Calculated properties

| Crystal | Symmetry | System | Method | Theoretical smallest direct gap [eV] | measured |
|---|---|---|---|---|---|
| SbBr₃ | C2/m, monoclinic | sheet, 2 layers | HSE | 3.104 | - |
| NaGaSe₂ | I4/mcm, tetragonal | - | MS2 | 2.109 | - |
| GeSiC₂ | R3m, rhombohedral | (112̄0) face, 9.5 Å film, hydrogen-capped | DFT-LDA | 2.092 | - |
| SiO₂ | I4̄, tetragonal | (110) face, 18.8 Å film | GGA-PBE | 3.793 | bulk SiO2 (P42/mnm): optical gap = 8.75 eV (single crystal, 290 K, optical absorption threshold) |
| Zn₄SSe₃ | R3m, rhombohedral | - | GGA-PBEsol | 1.294 | - |
| ZnAs | Pbca | (001) surface, 11.5 Å film | HSE06@PBE | 1.382 | - |
| Ga₄AlSb₅ | R3m, rhombohedral | (112̄0) face, 4.4 Å film | r2SCAN+D3(BJ) | 1.548 | Al0.2Ga0.8Sb (alloy, F-43m): band gap = 0.94 eV (300 K, cast ingot, p-type 8.6e17 to 2.8e18 cm-3, optical) |
| W₂Se₃S | Cm, monoclinic | sheet, 2 layers | PBE+D3(BJ) | 1.300 | - |
| MoSeS | Pm, monoclinic | sheet, 1 layer | HSE06@PBE | 2.133 | - |
| MgHfN₂ | I4̄2d, tetragonal | - | GGA-PBE | 2.617 | - |
| InGaTe₂ | Pm, monoclinic | sheet, 1 layer | PBE+D3(BJ) | 1.591 | - |
| zincblende SiGe | - | (110) face, 3.9 Å film, hydrogen-capped | revTPSS | 2.208 | - |